Simulation summary

Q: What does MACE-MPA-0 (machine-learned potential) give for BiSbAs$_{2}$O$_{10}$ (P-1) ((100) plane strained biaxially by -1%)?
A: The volume is 14.5 Å³ per atom.

Task: estimate the PBEsol result for pyrochlore Mn$_{2}$Y$_{2}$O$_{7}$ (under biaxial strain of +2% in the (110) plane, other dimensions fixed).
Answer: total magnetic moment per atom 0.55 μB/atom
In the lab, unstrained Mn2Y2O7 (Fd-3m) shows a saturation moment per atom of 0.4818 μB (powder, 5 K, magnetization versus field).

Task: estimate the LDA result for a sheet of Bi4S3Se3.
Answer: CBM depth below vacuum 5.59 eV

Task: estimate the LDA result for the titanium niobium tantalum carbide TiNb$_{2}$TaC$_{4}$ (P2/m).
Answer: electronic density of states near the Fermi level (within about 0.2 eV) 0.349 states/eV per atom

Q: What does vdW-DF give for TiCaB$_{4}$C$_{4}$ (P4/m) ((001) plane strained biaxially by -3%)?
A: The calculated band gap is 0.00 eV.

Q: What does EAM (force field) give for the Fe-Co-Ni compound Fe$_{2}$Co$_{3}$Ni$_{3}$ (P4mm)?
A: The arithmetic mean of the Voigt and Reuss shear moduli is 60.44 GPa, the E$_{VRH}$ is 161.1 GPa, the elastic stiffness c11 is 193.9 GPa, the elastic stiffness c12 is 143.8 GPa, the elastic stiffness c13 is 143.5 GPa and the elastic stiffness c33 is 193.0 GPa.

Task: estimate the LDA result for B2 W$_{0.5}$Mo$_{0.5}$ (-4.5% axial strain along [111] at fixed cross-section).
Answer: electronic density of states near the Fermi level (within about 0.2 eV) 0.509 states/eV per atom, E$_{strained}$ − E$_{unstrained}$ 53.07 meV atom⁻¹ and axial stress under uniaxial loading (tensile positive) -26.17 GPa

Task: estimate the PBEsol result for the Ta-W compound TaW$_{3}$ (Cmmm).
Answer: volume 16.1 Å³ per atom

Task: estimate the PBEsol result for HgCdPBr (Pmm2) (+1.5% strain applied along the [010] axis) (remark: without LO-TO splitting).
Answer: top zone-centre optical mode 360 cm⁻¹

Q: What does GFN1-xTB (tight binding) give for SnGe2Si2 (Cm) (remark: without LO-TO splitting)?
A: The top zone-centre optical mode is 433 cm⁻¹.

Q: What does WC give for the Li-Pd-Al compound LiPdAl$_{2}$ (Fm-3m)?
A: The volume is 14.1 Å³ per atom.
Experimentally, it has a volume of 13.81 Å³/atom (diffraction).

Task: estimate the PBE+D3 result for GaAlO3 (R-3c) (on the lattice of InAlO3).
Answer: m$_{e}$* 0.24 m0